Benchmark for ThCr2Si2-type KNi2Se2 (I4/mmm)

Volume. Measurements give 20.49 Å³/atom (diffraction) and 20.49 Å³/atom (300 K, diffraction). Calculations give 20.04 Å³/atom with PET-MAD-S 1.6 (machine-learned potential), 20.53 Å³/atom with DFT (PBE), 20.43 Å³/atom with SevenNet-l3i5 (machine-learned potential) and 20.17 Å³/atom with r2SCAN meta-GGA.

Band gap. Measurements give 0 eV (metallic, no gap). Calculations give 0.00 eV with DFT (PBE), 0.00 eV with HSE06 hybrid DFT, 0.00 eV with r2SCAN meta-GGA and 0.00 eV with LAK.

Lattice constant c. In the lab it is 13.414 Å (tetragonal ThCr2Si2-type, powder, diffraction), 13.316 Å (ThCr2Si2-type tetragonal, 15 K, neutron powder diffraction) and 13.412 Å (300 K, diffraction). Calculations give 13.1 Å with DFT (PBE).

Lattice constant a. Measurements give 3.904 Å (diffraction). Calculations give 3.962 Å with DFT (PBE).

Debye temperature. Experiment gives 211 K (ThCr2Si2-type tetragonal, powder, calorimetric, specific heat). Calculations give 269 K with r2SCAN meta-GGA.